{"formula": "GeSi5N8", "sg": "Pm", "xc": "HSE06@PBE", "theoretical direct band gap [eV]": 5.603}
{"formula": "ZnWO4", "sg": "F-43m", "xc": "PBE0@PBE", "theoretical direct band gap [eV]": 7.462}
{"formula": "WMoS3Se", "sg": "P3m1", "xc": "HSE06", "theoretical direct band gap [eV]": 1.619}
{"formula": "CsKMgSe2", "sg": "P-4m2", "xc": "GW (G₀W₀@PBE)", "theoretical direct band gap [eV]": 3.185}
{"formula": "olivine LiCdPO4", "xc": "PBE", "theoretical direct band gap [eV]": 3.462}
{"formula": "ordered ScGa0.5Al0.5O3", "sg": "P-6m2", "case": "(0001) plane strained biaxially by -1.2%", "xc": "GW (G₀W₀@PBE)", "theoretical direct band gap [eV]": 5.347}
{"formula": "TaVS5", "sg": "P21/m", "xc": "optB86b-vdW", "theoretical direct band gap [eV]": 0.821}
{"formula": "TiO2", "sg": "Pca21", "case": "at the lattice parameters of ZrO2", "xc": "HSE06", "theoretical direct band gap [eV]": 3.708, "expt.": "unstrained TiO2 (anatase, I41/amd): smallest direct gap 3.5 eV"}
{"formula": "ordered Ba0.5Sr0.5ZrO3", "sg": "Pmm2", "xc": "PBE0@PBE", "theoretical direct band gap [eV]": 6.151}
{"formula": "zinc-blende GaAs", "sg": "F-43m", "xc": "PBE0", "theoretical direct band gap [eV]": 1.849, "expt.": "band gap 1.43 eV (bulk)"}
{"formula": "Hf2SnO6", "sg": "Immm", "xc": "HSE06", "theoretical direct band gap [eV]": 3.534}
{"formula": "BaPSe3", "sg": "P21/c", "xc": "PBE", "theoretical direct band gap [eV]": 2.165}
{"formula": "ordered In0.5Ga0.5N", "sg": "R-3m", "xc": "HSE03", "theoretical direct band gap [eV]": 1.435, "expt.": "In0.5Ga0.5N (alloy, wurtzite, P63mc): band gap 1.75 eV (film, 295 K, optical absorption)"}
{"formula": "ordered BeTe0.5Se0.5", "sg": "P-4m2", "xc": "SCAN", "theoretical direct band gap [eV]": 2.220}
{"formula": "InAl5N6", "sg": "P3m1", "case": "+1.8% [0001]/[11-20] shear strain", "xc": "PBEsol", "theoretical direct band gap [eV]": 1.426}
{"formula": "AlB7N8", "sg": "Cm", "xc": "GFN1-xTB (tight binding)", "theoretical direct band gap [eV]": 4.156}
{"formula": "K2SnGeCl6", "sg": "Pm", "xc": "LAK", "theoretical direct band gap [eV]": 3.501}
{"formula": "ScGe2TaO6", "sg": "Fm-3m", "case": "at 4.5 GPa", "xc": "PBE", "theoretical direct band gap [eV]": 1.678}
{"formula": "8H-ZnS", "case": "+4.5% strain along [0001], no Poisson relaxation", "xc": "HSE06@PBE", "theoretical direct band gap [eV]": 2.824, "expt.": "unstrained ZnS (8H, P63mc): band gap 3.83 eV"}
{"formula": "Bi2Te3", "sg": "C2/c", "xc": "HSEsol", "theoretical direct band gap [eV]": 0.720, "expt.": "Bi2Te3 (R-3m): smallest direct gap 0.18 eV"}
{"formula": "cubic AlF3", "xc": "HSE06", "theoretical direct band gap [eV]": 10.77, "expt.": "AlF3 (R-3c): band gap 11.0 eV (approximate value)"}
{"formula": "LaLuO3", "sg": "P3m1", "case": "-1% strain applied along the [0001] axis", "xc": "r²SCAN", "theoretical direct band gap [eV]": 4.837, "expt.": "LaLuO3 (Pnma): optical gap 5.6 eV (at an unstated temperature, on a single crystal)"}
{"formula": "ordered Mg0.625Cd0.375S", "sg": "P222", "case": "+1% strain along [100], no Poisson relaxation", "xc": "PBEsol", "theoretical direct band gap [eV]": 2.255}
{"formula": "CdS", "sg": "P63mc", "case": "at the lattice parameters of CdSe", "xc": "PBE", "theoretical direct band gap [eV]": 0.788, "expt.": "unstrained CdS (P63mc): band gap 2.42 eV"}